DFT (PBEsol) predicts that the point defect In_Ag (site 4 of 5) in Ag5Al3 in R3m, #160 (on 1 of 20 sublattice sites) has an energy of substitution of 0.14 eV.

r2SCAN meta-GGA gives the neutral point defect Va_P (next to 4 Sc, 4 Ti and 1 Zr) in P2ScTi2Zr in I4mm, #107 (30-atom cell, chemical potentials of the pure elements) an E_f of 5.07 eV.

HSE12 predicts that a CN2O2Y2(11-20) slab in P-3m1, #164 (5.5 Å thin film) has an E_vac − E_CBM of 1.24 eV.

HSE12 predicts that the point defect Te_S (next to 3 Mo) in MoS4W in P-6m2, #187 (on 1 of 16 sublattice sites) has a calculated max. energy gap near E_F of 1.592 eV and a calculated gap between the highest occupied and lowest unoccupied levels of 1.592 eV. Experimentally, undoped MoS4W (alloy, P63/mmc) has a band gap of 1.4 eV (photoluminescence at ambient conditions).

r2SCAN meta-GGA gives the point defect Ge_Ga (site 2 of 3) in AlAu3Ca2Ga4 in C222, #21 (on 1 of 12 sublattice sites) a density of states N(E) averaged over approximately E_F ± 0.4 eV of 0.374 states/eV per atom.

HSE06 hybrid DFT predicts that Ta substituting for W in TiNbWAl5 in P4/mmm (1 in 4) has an energy of substitution of -1.21 eV.

PET-MAD-S 1.6 (machine-learned potential) gives CaPdCuGa2 in I-4m2 a C44 of 25.29 GPa, a VRH Poisson's ratio of 0.385, a longitudinal sound speed in the polycrystalline material of 4.117 km s⁻¹, a transverse sound velocity v_t of the polycrystalline aggregate of 1.781 km s⁻¹ and a θ_D from the mean sound velocity of 227.6 K.

DFT (PBEsol) predicts that a Ba2Br2HgO2(010) slab in C2/m, #12 (8.5 Å thin film) has an IP of 5.19 eV.

r2SCAN meta-GGA predicts that the neutral point defect Pt_B in B2CCaPt2 in I4/mmm, #139 (30-atom cell, chemical potentials of the pure elements) has an E_f of 2.99 eV.

r2SCAN meta-GGA predicts that the point defect B_Si (site 1 of 4) in Ge3Si in P3m1, #156 (on 1 of 12 sublattice sites) has an energy of substitution of 1.12 eV.

r2SCAN meta-GGA gives the neutral point defect Va_N in NSnTi2 in P63/mmc, #194 (32-atom simulation cell) an average outward movement of the atoms coordinating the defect site of 0.035 angstrom and a max. displacement of host atoms of 0.036 angstrom.

DFT (PBEsol) gives the point defect Ga_Si in wurtz-kesterite copper zinc silicon sulfide (on 1 of 4 sublattice sites) an energy of substitution of 0.36 eV.

rVV10 predicts that the neutral point defect O_i in magnesium orthogermanate in Pbam, #55 (28-atom simulation cell) has a calculated max. energy gap near E_F of 3.099 eV and a calculated gap between the highest occupied and lowest unoccupied levels of 3.099 eV. In the lab, Mg2GeO4 (spinel, Fd-3m) shows an optical gap of 5.1 eV (film, spectroscopic ellipsometry).

DFT (PBEsol) predicts that the (010) surface of Ge6SiC in Cm (7.5 Å film) has an IP of 4.64 eV.

HSE06 hybrid DFT gives Zr6Mo3W in Amm2 (remark: doubtful: it includes the strain energy of another functional's geometry) an excess enthalpy over a mechanical mixture of I4/mmm Zr3W2 and I4/mmm Zr3Mo2 of -0.497 meV per atom.

PET-OMAD-S (machine-learned potential) gives Cd2S3SeSn in P1, #1 an arithmetic mean of the Voigt and Reuss shear moduli of 15.33 GPa, a Hill-averaged Young's modulus of 39.09 GPa, a largest normal-mode wavenumber at the simulation cell's Brillouin-zone center of 331.9 cm-1, an excess enthalpy over a mechanical mixture of I-4 Cd2SnSe4 and I-4 Cd2SnS4 of 1.062 meV per atom, a VRH Poisson's ratio of 0.276 and a longitudinal sound speed in the polycrystalline material of 3.203 km s⁻¹.